Simulation summary

According to GGA-PBE, Cs3TlPb4Br12 in Pm (remark: doubtful) has a directional harmonic mean hole mass ⟨1/m_h*⟩⁻¹ of 3.102 m_e.

According to GGA-PBE, a (112̄0)-oriented film of lithium gallium diselenide (around 8 Å in thickness, indices relative to the ordered structure's axes, outermost Se exchanged for Te) has an average nearest-neighbor distance of 2.429 Å, a distance between the outermost atomic planes of 7.702 Å and a nearest-neighbour distance from a substitution site to the rest of the slab of 2.470 Å.

According to GGA-PBE, substitutional F on the O site (F_O) in trigonal Mg₃O₂Se in #164 (on 1 of 8 sublattice sites) has a calculated energy of the lowest unoccupied state relative to the highest occupied state of 0.000 eV.

At the rev-vdW-DF2 level, the (010) surface plane of orthorhombic Nb₂TaN₃ in #38 (4.4 Å thick film) (remark: doubtful: it includes the strain energy of another functional's geometry) shows a surface energy of 3.43 J/m2.

According to MACE-MPA-0 (machine-learned potential), substitutional In on the Mg site (In_Mg) in wurtzite magnesium telluride in #186 (on 1 of 18 sublattice sites) has a substitution energy of 1.67 eV.

According to r²SCAN, a neutral Mg-on-Pb antisite defect (Mg_Pb) in trigonal dimagnesium plumbide in #164 (27-site supercell) has a D(E) averaged from about 0.4 eV below to about 0.4 eV above E_F of 0.390 states/eV per atom.

At the GGA-PBE level, substitutional Al on the Pt site (Al_Pt) in a sheet of platinum disulphide (Al doping level: 14.3%) shows a calculated largest spacing between adjacent energy levels near the Fermi level of 1.971 eV and a calculated energy of the lowest unoccupied state relative to the highest occupied state of 0.000 eV.

According to GGA-PBE, a neutral In-site vacancy (V_In) (site 1 of 3) in monoclinic AlGa₄In₃P₈ in #6 (32-site supercell) has an average outward breathing displacement of the defect's nearest neighbours of -0.102 Å and a maximum host-atom displacement Δr_max of 0.326 Å.

According to GGA-PBE, Sn substituting for Bi in rhombohedral BiFeO3 in R3c (1 in 6) has a substitution energy of 0.10 eV.

At the GGA-PBEsol level, a neutral Sr-site vacancy (V_Sr) (site 2 of 2) in tetragonal Fe₂CuSr₃O₆ in #123 (48-site supercell) (remark: doubtful) shows a cell spin magnetic moment of 25.53 μ_B.

At the PBE+D3(BJ) level, rhombohedral AlInAsSb in #160 (remark: doubtful: it includes the strain energy of another functional's geometry) shows a formation energy from the elements of -0.11 eV per atom.

In experiments on bulk Pd2LiGe (Fm-3m), the band gap is 0 eV (a metal, no gap). According to LDA, the (110) surface plane of Heusler Pd₂LiGe (6.4 Å thick film) has a calculated band gap of 0.00 eV.

According to rev-vdW-DF2, substitutional Sb on the Cd site (Sb_Cd) in trigonal ZnCdMg₂Te₄ in #156 (on 1 of 4 sublattice sites) (remark: doubtful: it includes the strain energy of another functional's geometry) has a substitution energy of 2.23 eV.

According to GGA-PBEsol, CuPt-ordered InP₀.₅As₀.₅ has a volume of 26.8 A^3/atom.

Measurements on AlAs (zincblende, F-43m) find a bulk modulus of 77 GPa. According to PET-MAD-S 1.6 (machine-learned potential), rock-salt aluminium arsenide in #225 has a bulk elastic modulus of 87 GPa.

At the GGA-PBE level, substitutional Ge on the Al site (Ge_Al) (next to 3 Ag and 9 Al) in trigonal Al₅Ag₂Co in #164 (on 1 of 20 sublattice sites) shows a D(E) averaged from about 0.4 eV below to about 0.4 eV above E_F of 0.438 states/eV per atom, a spin polarization near the Fermi level of -10.90 %, a cell spin magnetic moment of 2.493 μ_B and a largest local magnetic moment (spin contribution) of 0.670 μ_B.

At the LAK level, the (112̄0) surface plane of rhombohedral Al₂GaIn₂P₅ in #160 (6.0 Å thick film) shows an E_vac − E_VBM of 5.76 eV.

At the r²SCAN+rVV10 level, a 2D slab of monoclinic PtTiSe₃Te in #6 (2-layer-thick film) (remark: doubtful) shows an E_vac − E_VBM of 5.05 eV.

According to PBE0@PBE, the (100) surface of CdZnTe2 in Pmn21 (4.5 Å film) has an E_vac − E_VBM of 6.47 eV.

Experiment gives SiO2 (phase not stated) a mean surface energy of 0.307 J/m² (silica). At the GGA-PBE level, the (010) surface plane of orthorhombic silicon(IV) oxide in #33 (10.7 Å thick film) shows a surface energy of 1.85 J/m2.

According to LDA, tetragonal AlZnMn₂ in #123 (remark: doubtful: it includes the strain energy of another functional's geometry) has a formation energy from the elements of -0.09 eV per atom.

According to PBE+D3(BJ), a sheet of In2SeS in P3m1 (1 layer) (remark: doubtful) has an E_vac − E_VBM of 6.31 eV.

When MgCl2 (R-3m) is measured, a = 3.632, c = 17.795 Å (chloromagnesite, 298 K, X-ray diffraction) and the density is 2.325 g/cm³ (hexagonal, observed). According to PBE+D3(BJ), alpha-MgCl2 in R-3m has a lattice parameter a of 3.617 Å, a unit-cell parameter c of 17.57 Å, a density of 2.382 g/cc, an average nearest-neighbor distance of 2.501 Å and an average spacing between adjacent layers of 5.857 Å.

According to GGA-PBE, the (11-20) surface of Pb4SnS5 in R-3m (4.2 Å film) has an average nearest-neighbor distance of 2.702 Å, a slab thickness d between the centres of the outermost atoms of 2.062 Å and a smallest interatomic separation of 2.624 Å.

According to revTPSS, trigonal Y₂LuLaO₆ in #156 has a directional harmonic mean hole mass ⟨1/m_h*⟩⁻¹ of 1.134 m_e.

At the LDA level, GaAl4As3Sb2 in R3m shows a calculated band gap of 0.26 eV.

At the GGA-PBE level, hexagonal Fe₂AsI in #187 (remark: doubtful: it includes the strain energy of another functional's geometry) shows a formation energy from the elements of 0.23 eV per atom.

At the GGA-PBE level, the (100) surface plane of monoclinic Ag₄NaBr₅ in #12 (12.0 Å thick film) shows a surface energy of 0.14 J/m2.

At the PET-OMat-S (machine-learned potential) level, rhombohedral Pb₄GeSeTe₄ in #160 (remark: without LO-TO splitting) shows a top zone-centre optical mode of 147 cm-1.

According to r²SCAN, the (100) surface plane of monoclinic ordered TiGe₀.₅Si₁.₅ in #5 (6.4 Å thick film) has a D(E) averaged from about 0.2 eV below to about 0.2 eV above E_F of 0.577 states/eV per atom.

According to LDA (VWN), the (001) surface of rock-salt InAs in Fm-3m (17.3 Å film) has a D(E) averaged from about 0.2 eV below to about 0.2 eV above E_F of 0.617 states/eV per atom.

At the GGA-PBEsol level, neutral interstitial As (Asᵢ) in CuPt-ordered GaAs₀.₅Sb₀.₅ (28-site supercell, all Δμ = 0 relative to the elemental phases) shows a defect formation enthalpy ΔH_f of 2.42 eV.